Simulation summary

With DFT (r2SCAN), we obtain for tetragonal Be1 Ca2 Pd1 Pt2 (P4$_{3}$2$_{1}$2) a volume of 17.3 Å³ per atom. As measured, Ca1 H1 I1 (P4/nmm) has a volume of 24.70 Å³/atom (diffraction). With DFT (r2SCAN), we obtain for tetragonal Ca1 H1 I1 (P4/nmm) a volume of 24.5 Å³ per atom. Calculations on cubic Au2 Ti1 Zn1 (Fm$\bar{3}$m) with DFT (r2SCAN) yield a volume of 16.2 Å³ per atom. Calculations on rhombohedral Cl6 Mn1 Re1 (R3) with r²SCAN+U yield a volume of 24.2 Å³ per atom. With DFT (r2SCAN), we obtain for tetragonal Al4 Re3 Ta1 (P4mm) a volume of 14.8 Å³ per atom. Calculations on monoclinic Cs2 Na2 Pd1 Sn4 (C2/c) with DFT (PBE) yield a volume of 38.8 Å³ per atom. With DFT (r2SCAN), we obtain for Sr2SiO4 (P-3m1) a volume of 14.8 Å³ per atom. Calculations on WMoNi2Ir2 (P21/m) with DFT (LDA) yield a volume of 13.0 Å³ per atom. Calculations on TiMn2Ge2 (I4/mmm) with DFT (PBE) yield a volume of 14.9 Å³ per atom. Calculations on tetragonal Pt3 V2 (I4/mmm) with r²SCAN+D4 yield a volume of 14.3 Å³ per atom. Experimentally, Pt1 Te1 (R-3m) has a volume of 22.65 Å³/atom (diffraction). Calculations on rhombohedral Pt1 Te1 (R$\bar{3}$m) with r²SCAN+rVV10 yield a volume of 22.9 Å³ per atom. Experimentally, Tl3PS4 (Pnma) has a volume of 26.53 Å³/atom (diffraction). With r²SCAN+rVV10, we obtain for Tl3PS4 (C2/m) a volume of 25.8 Å³ per atom. Calculations on trigonal Cu2 La4 S3 (P$\bar{3}$m1) with DFT (r2SCAN) yield a volume of 24.2 Å³ per atom. With optB86b-vdW, we obtain for Li2PbI4 (P3m1) a volume of 36.7 Å³ per atom. With DFT (r2SCAN), we obtain for tetragonal Ga2 Ru3 W1 (I4/mmm) a volume of 13.9 Å³ per atom. Experimentally, Ir1 Nb1 Si1 (Pnma) has a volume of 14.76 Å³/atom (diffraction). With DFT (r2SCAN), we obtain for cubic Ir1 Nb1 Si1 (F$\bar{4}$3m) a volume of 17.3 Å³ per atom. With DFT (PBE), we obtain for tetragonal Au1 Lu2 Rh1 Sb2 (I$\bar{4}$2d) a volume of 23.6 Å³ per atom. Calculations on K3U4O12 (P4mm) with DFT (r2SCAN) yield a volume of 16.4 Å³ per atom. Calculations on tetragonal As1 Fe1 Ge1 Mn3 (P4mm) with DFT (r2SCAN) yield a volume of 14.1 Å³ per atom. Calculations on tetragonal Pb1 Sc2 (I4/mmm) with DFT (r2SCAN) yield a volume of 24.7 Å³ per atom. Calculations on tetragonal Ni2 P2 Sr1 (I4/mmm) with r²SCAN+rVV10 yield a volume of 16.5 Å³ per atom. Calculations on Li2Ni3O6 (C2/m) with r²SCAN+U yield a volume of 9.0 Å³ per atom. With DFT (r2SCAN), we obtain for orthorhombic I1 Mn1 Se1 (Pmmn) a volume of 29.8 Å³ per atom. With DFT (r2SCAN), we obtain for monoclinic Ir1 Nb1 O6 Sr2 (P2$_{1}$/c) a volume of 12.6 Å³ per atom. Calculations on CuHgSeI (Pmma) with HSE06+D3 yield a volume of 27.2 Å³ per atom. Calculations on trigonal Br2 Se1 Sr2 (P$\bar{3}$m1) with r²SCAN+rVV10 yield a volume of 33.7 Å³ per atom. With DFT (r2SCAN), we obtain for LuFeB4 (Cmmm) a volume of 9.1 Å³ per atom. Calculations on tetragonal Al8 Mn4 Sm1 (I4/mmm) with DFT (r2SCAN) yield a volume of 15.7 Å³ per atom. With DFT (r2SCAN), we obtain for cubic Co1 Mn2 Sn1 (F$\bar{4}$3m) a volume of 14.7 Å³ per atom. Calculations on LiHoO2 (P21/c) with hybrid DFT (HSE06) yield a volume of 12.7 Å³ per atom. With DFT (r2SCAN), we obtain for rhombohedral Be1 Br2 Li2 Te1 (R3m) a volume of 21.7 Å³ per atom. Calculations on ThSe3 (P21/m) with r²SCAN+rVV10 yield a volume of 29.1 Å³ per atom.